walstromite (BaCa$_{2}$Si$_{3}$O$_{9}$) by r2SCAN => lattice thermal conductivity along a at 300 K by the Boltzmann equation in r2SCAN 2.74 W/(m K), lattice thermal conductivity along b at 300 K by the Boltzmann equation in r2SCAN 2.27 W/(m K), lattice thermal conductivity along c at 300 K by the Boltzmann equation in r2SCAN 2.23 W/(m K), free path beyond which half of the heat is carried at 300 K by the Boltzmann equation in r2SCAN 25.2 nm, mean lattice thermal conductivity with one isotope of each element at 300 K by the Boltzmann equation in r2SCAN 2.43 W/(m K), share of the heat-carrying phonons' scattering that is by four-phonon collisions at 300 K by the Boltzmann equation in r2SCAN 9.0 %
2H-tungsten diselenide by r2SCAN+D4 => lattice thermal conductivity along a at 300 K by the Boltzmann equation in r2SCAN 57.11 W/(m K), lattice thermal conductivity along b at 300 K by the Boltzmann equation in r2SCAN 57.11 W/(m K), lattice thermal conductivity along c at 300 K by the Boltzmann equation in r2SCAN 2.24 W/(m K), share of the heat-carrying phonons' scattering that is by four-phonon collisions at 300 K by the Boltzmann equation in r2SCAN 2.3 %, free path beyond which half of the heat is carried at 300 K by the Boltzmann equation in r2SCAN 150.2 nm, mean lattice thermal conductivity with one isotope of each element at 300 K by the Boltzmann equation in r2SCAN 41.69 W/(m K); vs experiment: thermal conductivity 40 W/(m K) (in the basal plane, 295 K, time-domain thermoreflectance), thermal conductivity 2.2 W/(m K) (along c, 295 K, time-domain thermoreflectance)
MgHfN$_{2}$ [I4$_{1}$/amd] by r2SCAN => lattice thermal conductivity along a at 300 K by the Boltzmann equation in r2SCAN 15.97 W/(m K), lattice thermal conductivity along b at 300 K by the Boltzmann equation in r2SCAN 15.97 W/(m K), lattice thermal conductivity along c at 300 K by the Boltzmann equation in r2SCAN 13.86 W/(m K), free path beyond which half of the heat is carried at 300 K by the Boltzmann equation in r2SCAN 241.2 nm, share of the heat-carrying phonons' scattering that is by four-phonon collisions at 300 K by the Boltzmann equation in r2SCAN 11.5 %, lattice thermal conductivity in its best direction at 300 K by the Boltzmann equation in r2SCAN 15.97 W/(m K)
Mg$_{3}$V$_{2}$O$_{8}$ (magnesium orthovanadate) [Cmce] by r2SCAN => lattice thermal conductivity along a at 300 K by the Boltzmann equation in r2SCAN 9.28 W/(m K), lattice thermal conductivity along b at 300 K by the Boltzmann equation in r2SCAN 8.66 W/(m K), lattice thermal conductivity along c at 300 K by the Boltzmann equation in r2SCAN 10.61 W/(m K), free path beyond which half of the heat is carried at 300 K by the Boltzmann equation in r2SCAN 51.2 nm, mean lattice thermal conductivity with one isotope of each element at 300 K by the Boltzmann equation in r2SCAN 9.57 W/(m K), share of the heat-carrying phonons' scattering that is by four-phonon collisions at 300 K by the Boltzmann equation in r2SCAN 3.3 %
AgCuAl$_{2}$S$_{4}$ [I$\bar{4}$2m] by r2SCAN => lattice thermal conductivity along a at 300 K by the Boltzmann equation in r2SCAN 4.06 W/(m K), lattice thermal conductivity along b at 300 K by the Boltzmann equation in r2SCAN 4.06 W/(m K), lattice thermal conductivity along c at 300 K by the Boltzmann equation in r2SCAN 1.84 W/(m K), free path beyond which half of the heat is carried at 300 K by the Boltzmann equation in r2SCAN 16.4 nm, mean lattice thermal conductivity with one isotope of each element at 300 K by the Boltzmann equation in r2SCAN 3.33 W/(m K), share of the heat-carrying phonons' scattering that is by four-phonon collisions at 300 K by the Boltzmann equation in r2SCAN 20.3 %
CaBeO$_{2}$ [P3$_{1}$21] by r2SCAN => lattice thermal conductivity along a at 300 K by the Boltzmann equation in r2SCAN 8.72 W/(m K), lattice thermal conductivity along b at 300 K by the Boltzmann equation in r2SCAN 8.72 W/(m K), lattice thermal conductivity along c at 300 K by the Boltzmann equation in r2SCAN 10.54 W/(m K), free path beyond which half of the heat is carried at 300 K by the Boltzmann equation in r2SCAN 47.1 nm, mean lattice thermal conductivity with one isotope of each element at 300 K by the Boltzmann equation in r2SCAN 9.40 W/(m K), share of the heat-carrying phonons' scattering that is by four-phonon collisions at 300 K by the Boltzmann equation in r2SCAN 4.2 %
ZnSnSb$_{2}$ (zinc tin antimonide) [I$\bar{4}$2d] by r2SCAN+rVV10 => lattice thermal conductivity along a at 300 K by the Boltzmann equation in r2SCAN 12.60 W/(m K), lattice thermal conductivity along b at 300 K by the Boltzmann equation in r2SCAN 12.60 W/(m K), lattice thermal conductivity along c at 300 K by the Boltzmann equation in r2SCAN 12.00 W/(m K), free path beyond which half of the heat is carried at 300 K by the Boltzmann equation in r2SCAN 183.9 nm, mean lattice thermal conductivity with one isotope of each element at 300 K by the Boltzmann equation in r2SCAN 12.67 W/(m K), share of the heat-carrying phonons' scattering that is by four-phonon collisions at 300 K by the Boltzmann equation in r2SCAN 15.0 %; vs experiment: thermal conductivity 4.1 W/(m K) (polycrystal, 85% dense, 295 K, less the electrons' part, laser flash)
Cs$_{3}$AuGe$_{4}$ [Pmmn] by r2SCAN => lattice thermal conductivity along a at 300 K by the Boltzmann equation in r2SCAN 0.36 W/(m K), lattice thermal conductivity along b at 300 K by the Boltzmann equation in r2SCAN 0.28 W/(m K), lattice thermal conductivity along c at 300 K by the Boltzmann equation in r2SCAN 0.58 W/(m K), free path beyond which half of the heat is carried at 300 K by the Boltzmann equation in r2SCAN 12.1 nm, mean lattice thermal conductivity with one isotope of each element at 300 K by the Boltzmann equation in r2SCAN 0.41 W/(m K), share of the heat-carrying phonons' scattering that is by four-phonon collisions at 300 K by the Boltzmann equation in r2SCAN 17.1 %
Al$_{10}$Si$_{2}$O$_{19}$ [Pm] by r2SCAN+rVV10 => lattice thermal conductivity along a at 300 K by the Boltzmann equation in r2SCAN 7.55 W/(m K), lattice thermal conductivity along b at 300 K by the Boltzmann equation in r2SCAN 33.71 W/(m K), lattice thermal conductivity along c at 300 K by the Boltzmann equation in r2SCAN 7.06 W/(m K), free path beyond which half of the heat is carried at 300 K by the Boltzmann equation in r2SCAN 27.1 nm, mean lattice thermal conductivity with one isotope of each element at 300 K by the Boltzmann equation in r2SCAN 16.15 W/(m K), share of the heat-carrying phonons' scattering that is by four-phonon collisions at 300 K by the Boltzmann equation in r2SCAN 8.6 %
AgIn$_{3}$As$_{2}$Se$_{2}$ [P$\bar{4}$m2] by r2SCAN+rVV10 (remark: without scattering by electrons) => lattice thermal conductivity along a at 300 K by the Boltzmann equation in r2SCAN 2.10 W/(m K), lattice thermal conductivity along b at 300 K by the Boltzmann equation in r2SCAN 2.10 W/(m K), lattice thermal conductivity along c at 300 K by the Boltzmann equation in r2SCAN 0.77 W/(m K), mean lattice thermal conductivity with one isotope of each element at 300 K by the Boltzmann equation in r2SCAN 1.66 W/(m K), lattice thermal conductivity in its best direction at 300 K by the Boltzmann equation in r2SCAN 2.10 W/(m K)
Pb7GeO16 [Immm] by r2SCAN (remark: without scattering by electrons) => lattice thermal conductivity along a at 300 K by the Boltzmann equation in r2SCAN 5.91 W/(m K), lattice thermal conductivity along b at 300 K by the Boltzmann equation in r2SCAN 5.79 W/(m K), lattice thermal conductivity along c at 300 K by the Boltzmann equation in r2SCAN 5.05 W/(m K), mean lattice thermal conductivity with one isotope of each element at 300 K by the Boltzmann equation in r2SCAN 5.59 W/(m K), lattice thermal conductivity in its best direction at 300 K by the Boltzmann equation in r2SCAN 5.91 W/(m K)
CsAcNb$_{2}$O$_{7}$ [P4/mmm] by r2SCAN => lattice thermal conductivity along a at 300 K by the Boltzmann equation in r2SCAN 3.95 W/(m K), lattice thermal conductivity along b at 300 K by the Boltzmann equation in r2SCAN 3.95 W/(m K), lattice thermal conductivity along c at 300 K by the Boltzmann equation in r2SCAN 0.91 W/(m K), free path beyond which half of the heat is carried at 300 K by the Boltzmann equation in r2SCAN 3.2 nm, mean lattice thermal conductivity with one isotope of each element at 300 K by the Boltzmann equation in r2SCAN 2.94 W/(m K), share of the heat-carrying phonons' scattering that is by four-phonon collisions at 300 K by the Boltzmann equation in r2SCAN 15.7 %
Ca6N3IBr2 [P-3m1] by r2SCAN => lattice thermal conductivity along a at 300 K by the Boltzmann equation in r2SCAN 5.31 W/(m K), lattice thermal conductivity along b at 300 K by the Boltzmann equation in r2SCAN 5.31 W/(m K), lattice thermal conductivity along c at 300 K by the Boltzmann equation in r2SCAN 2.46 W/(m K), free path beyond which half of the heat is carried at 300 K by the Boltzmann equation in r2SCAN 11.5 nm, mean lattice thermal conductivity with one isotope of each element at 300 K by the Boltzmann equation in r2SCAN 4.40 W/(m K), share of the heat-carrying phonons' scattering that is by four-phonon collisions at 300 K by the Boltzmann equation in r2SCAN 7.8 %
MgCdSi$_{2}$P$_{4}$ [I$\bar{4}$] by r2SCAN+rVV10 => lattice thermal conductivity along a at 300 K by the Boltzmann equation in r2SCAN 13.99 W/(m K), lattice thermal conductivity along b at 300 K by the Boltzmann equation in r2SCAN 13.99 W/(m K), lattice thermal conductivity along c at 300 K by the Boltzmann equation in r2SCAN 12.42 W/(m K), free path beyond which half of the heat is carried at 300 K by the Boltzmann equation in r2SCAN 278.4 nm, mean lattice thermal conductivity with one isotope of each element at 300 K by the Boltzmann equation in r2SCAN 13.84 W/(m K), share of the heat-carrying phonons' scattering that is by four-phonon collisions at 300 K by the Boltzmann equation in r2SCAN 8.1 %
Ca$_{2}$BiO$_{2}$(AsO$_{4}$) [Cmc2$_{1}$] by r2SCAN+rVV10 => lattice thermal conductivity along a at 300 K by the Boltzmann equation in r2SCAN 2.03 W/(m K), lattice thermal conductivity along b at 300 K by the Boltzmann equation in r2SCAN 1.31 W/(m K), lattice thermal conductivity along c at 300 K by the Boltzmann equation in r2SCAN 2.87 W/(m K), free path beyond which half of the heat is carried at 300 K by the Boltzmann equation in r2SCAN 22.3 nm, mean lattice thermal conductivity with one isotope of each element at 300 K by the Boltzmann equation in r2SCAN 2.07 W/(m K), share of the heat-carrying phonons' scattering that is by four-phonon collisions at 300 K by the Boltzmann equation in r2SCAN 9.8 %
RbCu$_{2}$TaTe$_{4}$ [Ama2] by r2SCAN => lattice thermal conductivity along a at 300 K by the Boltzmann equation in r2SCAN 0.28 W/(m K), lattice thermal conductivity along b at 300 K by the Boltzmann equation in r2SCAN 0.16 W/(m K), lattice thermal conductivity along c at 300 K by the Boltzmann equation in r2SCAN 0.48 W/(m K), free path beyond which half of the heat is carried at 300 K by the Boltzmann equation in r2SCAN 5.8 nm, mean lattice thermal conductivity with one isotope of each element at 300 K by the Boltzmann equation in r2SCAN 0.31 W/(m K), share of the heat-carrying phonons' scattering that is by four-phonon collisions at 300 K by the Boltzmann equation in r2SCAN 29.7 %
CdZn4Te5 [P3m1] by r2SCAN => lattice thermal conductivity along a at 300 K by the Boltzmann equation in r2SCAN 7.28 W/(m K), lattice thermal conductivity along b at 300 K by the Boltzmann equation in r2SCAN 7.28 W/(m K), lattice thermal conductivity along c at 300 K by the Boltzmann equation in r2SCAN 4.50 W/(m K), free path beyond which half of the heat is carried at 300 K by the Boltzmann equation in r2SCAN 110.4 nm, mean lattice thermal conductivity with one isotope of each element at 300 K by the Boltzmann equation in r2SCAN 6.56 W/(m K), share of the heat-carrying phonons' scattering that is by four-phonon collisions at 300 K by the Boltzmann equation in r2SCAN 20.2 %
Zn$_{3}$MnS$_{4}$ [P3m1] by r2SCAN+rVV10 (remark: without scattering by spins) => lattice thermal conductivity along a at 300 K by the Boltzmann equation in r2SCAN 20.82 W/(m K), lattice thermal conductivity along b at 300 K by the Boltzmann equation in r2SCAN 20.82 W/(m K), lattice thermal conductivity along c at 300 K by the Boltzmann equation in r2SCAN 16.64 W/(m K), mean lattice thermal conductivity with one isotope of each element at 300 K by the Boltzmann equation in r2SCAN 20.44 W/(m K), lattice thermal conductivity in its best direction at 300 K by the Boltzmann equation in r2SCAN 20.82 W/(m K)
Sr6HfO8 [Fm-3m] by r2SCAN => lattice thermal conductivity along a at 300 K by the Boltzmann equation in r2SCAN 4.83 W/(m K), lattice thermal conductivity along b at 300 K by the Boltzmann equation in r2SCAN 4.83 W/(m K), lattice thermal conductivity along c at 300 K by the Boltzmann equation in r2SCAN 4.83 W/(m K), free path beyond which half of the heat is carried at 300 K by the Boltzmann equation in r2SCAN 43.9 nm, mean lattice thermal conductivity with one isotope of each element at 300 K by the Boltzmann equation in r2SCAN 4.85 W/(m K), share of the heat-carrying phonons' scattering that is by four-phonon collisions at 300 K by the Boltzmann equation in r2SCAN 4.9 %
ZrSnTe4 [Cmc21] by r2SCAN+rVV10 => lattice thermal conductivity along a at 300 K by the Boltzmann equation in r2SCAN 5.95 W/(m K), lattice thermal conductivity along b at 300 K by the Boltzmann equation in r2SCAN 0.83 W/(m K), lattice thermal conductivity along c at 300 K by the Boltzmann equation in r2SCAN 2.00 W/(m K), free path beyond which half of the heat is carried at 300 K by the Boltzmann equation in r2SCAN 45.5 nm, mean lattice thermal conductivity with one isotope of each element at 300 K by the Boltzmann equation in r2SCAN 2.96 W/(m K), share of the heat-carrying phonons' scattering that is by four-phonon collisions at 300 K by the Boltzmann equation in r2SCAN 5.0 %
CaSb4Te7 [P-3m1] by r2SCAN+rVV10 => lattice thermal conductivity along a at 300 K by the Boltzmann equation in r2SCAN 1.91 W/(m K), lattice thermal conductivity along b at 300 K by the Boltzmann equation in r2SCAN 1.91 W/(m K), lattice thermal conductivity along c at 300 K by the Boltzmann equation in r2SCAN 0.49 W/(m K), free path beyond which half of the heat is carried at 300 K by the Boltzmann equation in r2SCAN 11.5 nm, mean lattice thermal conductivity with one isotope of each element at 300 K by the Boltzmann equation in r2SCAN 1.44 W/(m K), share of the heat-carrying phonons' scattering that is by four-phonon collisions at 300 K by the Boltzmann equation in r2SCAN 9.0 %
La$_{2}$Be$_{2}$O$_{5}$ (lanthanum beryllate) [C2/c] by r2SCAN => lattice thermal conductivity along a at 300 K by the Boltzmann equation in r2SCAN 2.87 W/(m K), lattice thermal conductivity along b at 300 K by the Boltzmann equation in r2SCAN 2.47 W/(m K), lattice thermal conductivity along c at 300 K by the Boltzmann equation in r2SCAN 2.79 W/(m K), free path beyond which half of the heat is carried at 300 K by the Boltzmann equation in r2SCAN 2.7 nm, mean lattice thermal conductivity with one isotope of each element at 300 K by the Boltzmann equation in r2SCAN 2.71 W/(m K), share of the heat-carrying phonons' scattering that is by four-phonon collisions at 300 K by the Boltzmann equation in r2SCAN 22.2 %; vs experiment: thermal conductivity 5 W/(m K) (laser rod material), thermal conductivity 0.047 W/(cm K) (monoclinic, single crystal)
LaCrTeO$_{6}$ [P$\bar{3}$1c] by r2SCAN (remark: without scattering by spins) => lattice thermal conductivity along a at 300 K by the Boltzmann equation in r2SCAN 8.53 W/(m K), lattice thermal conductivity along b at 300 K by the Boltzmann equation in r2SCAN 8.53 W/(m K), lattice thermal conductivity along c at 300 K by the Boltzmann equation in r2SCAN 6.16 W/(m K), mean lattice thermal conductivity with one isotope of each element at 300 K by the Boltzmann equation in r2SCAN 7.79 W/(m K), lattice thermal conductivity in its best direction at 300 K by the Boltzmann equation in r2SCAN 8.53 W/(m K)
Y2SO6 [P212121] by r2SCAN => lattice thermal conductivity along a at 300 K by the Boltzmann equation in r2SCAN 4.19 W/(m K), lattice thermal conductivity along b at 300 K by the Boltzmann equation in r2SCAN 4.84 W/(m K), lattice thermal conductivity along c at 300 K by the Boltzmann equation in r2SCAN 4.74 W/(m K), free path beyond which half of the heat is carried at 300 K by the Boltzmann equation in r2SCAN 44.2 nm, mean lattice thermal conductivity with one isotope of each element at 300 K by the Boltzmann equation in r2SCAN 4.60 W/(m K), share of the heat-carrying phonons' scattering that is by four-phonon collisions at 300 K by the Boltzmann equation in r2SCAN 3.0 %